First-principles data

| compound | space group | case | experiment | method | remark | result |
|---|---|---|---|---|---|---|
| C2H9N4O4P | Cc, #9 | - | - | rVV10 | doubtful | harmonic mean of the directional hole effective masses 5.184 m0 |
| BaO5Sn2 | C2/m, #12 | - | - | PBEsol | - | calculated band-gap energy 1.29 eV |
| CdCs4MgSn2 | C2/m, #12 | - | - | SOGGA | doubtful: the gap is so narrow that the bands may be inverted | harmonic mean of the directional hole effective masses 0.496 m0 |
| Ag7Au2 | I4/mmm | - | - | BEEF-vdW | - | calculated band-gap energy 0.00 eV |
| Ge2Pd5Sr | Immm, #71 | at 12 GPa | - | PBEsol | - | D(E) averaged from about 0.2 eV below to about 0.2 eV above EF 0.355 states/eV per atom |
| Y5Ge3 | P63/mcm | - | formation enthalpy = -0.931 eV per atom (give or take 0.052, at 298 K) | r2SCAN | - | formation enthalpy -0.95 eV atom⁻¹ |
| S2Sc3Si | Immm, #71 | +1% biaxial strain in the (001) plane, other dimensions held | - | r2SCAN | - | calculated band-gap energy 0.00 eV |
| Li2RbTe2Tl | P4mm, #99 | - | - | MACE-MPA-0 (machine-learned potential) | without LO-TO splitting | highest Γ-point phonon frequency 320 cm^-1 |
| orthorhombic perovskite barium titanate | - | - | BaTiO3 (P4mm): smallest direct gap = 3.05 eV (298 K, optical absorption) | DD-RSH-CAM | - | calculated Eg (direct) 5.316 eV |
| NiAgGa4 | P4/mmm | -1% uniaxial strain along [001] | - | PET-OMat-S (machine-learned potential) | - | E_strained − E_unstrained 0.233 meV per atom; uniaxial tensile stress (negative in compression) -0.424 GPa |
| Cu4ScTi | P4/mmm, #123 | - | - | SOGGA | - | D(E) averaged from about 0.2 eV below to about 0.2 eV above EF 0.442 states/eV per atom; spin polarisation of the electronic states near the Fermi level 13.80 %; maximum atom-resolved spin moment 0.222 μB |
| PbSn2Te3 | P-3m1, #164 | - | - | r2SCAN | - | crystallographic density Dx 6.900 g/cm^3; mean nearest-neighbor separation 3.202 Å; lattice constant a 4.544 Å; cell length c 11.13 Å; mean Te-site bond distance (CN = 6) 3.214 Å |
| CdO | Fm-3m | - | a = 4.695 Å (cubic), density = 8.2386 g/cm³ (rock salt, 300 K, X-ray density) | r2SCAN | - | lattice constant a 4.706 Å; crystallographic density Dx 8.184 g/cm^3; mean nearest-neighbor separation 2.353 Å; shortest bond length from Cd to its first coordination sphere 2.353 Å; longest Cd–neighbour distance in the first coordination sphere 2.353 Å |
| C3Si2 | Imma, #74 | - | - | r2SCAN+D3(BJ) | - | average volume per atom 11.0 Å^3/atom |
| magnesium orthogermanate | Fd-3m, #227 | at 7.5 GPa | - | HLE17 | doubtful | harmonic mean of the directional hole effective masses 1.123 m0 |
| InOP | C2/m, #12 | - | - | LDA | doubtful: it includes the strain energy of another functional's geometry | formation enthalpy -0.81 eV atom⁻¹ |
| Fe3NiPd2 | C2/m, #12 | at 9 GPa | - | HSE12s | - | D(E) averaged from about 0.2 eV below to about 0.2 eV above EF 0.350 states/eV per atom; spin polarisation of the electronic states near the Fermi level -46.09 %; maximum atom-resolved spin moment 3.446 μB |
| AsIn2P | Pm, #6 | +2.4% biaxial strain in the (001) plane, other dimensions held | - | HSE06 | - | calculated Eg (direct) 0.543 eV |
| InGa3NSb3 | P3m1 | - | - | PBEsol | - | average volume per atom 25.5 Å^3/atom |
| AgAuTl2Te8 | P-1 | - | - | HISS | - | calculated band-gap energy 0.00 eV |
| VMo5 | Cmmm | - | - | r2SCAN | - | average volume per atom 15.2 Å^3/atom |
| IrMoRhW | Pmmm, #47 | - | - | OFR2 | - | average volume per atom 14.6 Å^3/atom |
| AuBr2ClK2Rb2 | P2/m, #10 | - | - | r2SCAN | doubtful | harmonic mean of the directional hole effective masses 1.994 m0 |
| S5SeTiZr2 | Cm, #8 | - | - | HSE06+D3 | doubtful | electron band mass 0.65 m0 |
| CoGa2Sc2 | Amm2, #38 | - | - | MACE-MPA-0 (machine-learned potential) | - | frequency of the lowest Γ-point optical mode (negative values denote imaginary frequencies) 83.64 cm^-1 |
| BrCl14P3 | I4/m, #87 | -3% uniaxial strain along [110] | - | PET-OMAD-S+D3(BJ) (machine-learned potential) | - | E_strained − E_unstrained 0.520 meV per atom; uniaxial tensile stress (negative in compression) -0.223 GPa |
| As3Sr2Zn2 | C2/m, #12 | -2.4% biaxial strain in the (001) plane | - | r2SCAN | - | E_strained − E_unstrained 10.83 meV per atom; average in-plane normal stress (+ tensile, − compressive) -2.984 GPa |
| Br2H6SSe | R3m, #160 | - | - | LDA | - | harmonic mean of the directional hole effective masses 0.788 m0 |
| Co6Ge4Pt | P3m1, #156 | +1.5% biaxial strain in the (0001) plane | - | PBEsol | - | lattice strain Δd/d0 of the (0001) planes -1.753 % |
| CGe12Sn3 | P3m1, #156 | - | - | MACE-MPA-0 (machine-learned potential) | - | average volume per atom 24.2 Å^3/atom |
| PS2Sc4Se | Imma, #74 | Imma order with 62% unlike pairs | - | r2SCAN | - | D(E) averaged from about 0.4 eV below to about 0.4 eV above EF 0.460 states/eV per atom; energy relative to the ordered P2/m structure 15.00 meV per atom |
| AgCd2GaO4 | Fmm2, #42 | - | - | PBEsol | - | average volume per atom 14.8 Å^3/atom |